Simulation summary

* rocksalt caesium chloride (Fm-3m): DFT-PBEsol (remark: without LO-TO splitting) maximum zone-center phonon frequency (no LO-TO splitting) 98 cm^-1 [experiment: CsCl (Pm-3m): highest zone-centre phonon = 101 cm⁻¹ (film, far-infrared transmission)]